GaAl2N3 (P3m1), (11-20) surface, 9.4 Å film by DFT-PBEsol -> electron affinity 3.50 eV
beta-stannous fluoride (001) (P212121, orthorhombic), 16.5 Å film by DFT-PBE (remark: doubtful: the cells may differ in a second way, such as a distortion that only some of them made, so their differences needn't come from the stated change) -> electron affinity 2.25 eV
Cd2ZnCl6 (cadmium zinc chloride) (C2/m, monoclinic), isolated sheet, 2 layers by HSE06@PBE -> electron affinity 3.70 eV
GeSiO4 (001) (P21, monoclinic), 7.1 Å film by HSE06@PBE -> electron affinity 4.92 eV
SnGe4Se2Te3 (010) (Cm, monoclinic), 4.1 Å film by rSCAN -> electron affinity 3.99 eV
BiSbTe3 (R3m), sheet, 1 layer by HSE06@PBE (remark: doubtful) -> electron affinity 3.99 eV
Ge2SiC3 (Cm), (010) surface, 9.6 Å film by hybrid DFT (HSE06) -> electron affinity 4.45 eV
WSTe (R3m, rhombohedral), isolated sheet, 2 layers by HSEsol (remark: doubtful) -> electron affinity 5.55 eV
HgZn4Se3Te2 (11-20) (R3m, rhombohedral), 6.2 Å film by DFT (LDA) -> electron affinity 3.90 eV
In3Ga5Se8 (Cm), sheet, 2 layers by PBE+D3(BJ) (remark: doubtful) -> electron affinity 4.24 eV
GaAl4PSb4 (11-20) (R3m, rhombohedral), 8.5 Å film by DFT-PBE -> electron affinity 3.98 eV
InGaSeTe (P3m1, trigonal), isolated sheet, 4 layers by r2SCAN+D3(BJ) (remark: doubtful) -> electron affinity 4.14 eV
α-tin selenide (Pnma, orthorhombic), isolated sheet, 4 layers by rev-vdW-DF2 -> electron affinity 3.88 eV [measured: SnSe (orthorhombic (GeS-type, Pnma)): electron affinity 4.03 eV ((100) face, photoemission plus optical absorption)]
beta-Si3N4 (P63/m), (0001) surface, 7.3 Å film by HSE06@PBE -> electron affinity 3.41 eV [measured: Si3N4 (amorphous): electron affinity 2.1 eV]
MgSn3O4 (magnesium tin oxide) (Pmm2, orthorhombic), isolated sheet, 1 layer by revTPSS (remark: doubtful) -> electron affinity 2.67 eV
titanium dioxide (010) (Pnma, orthorhombic), 7.5 Å film by revPBE -> electron affinity 4.32 eV [measured: TiO2 (rutile, P42/mnm): electron affinity 3.9 eV (approximate)]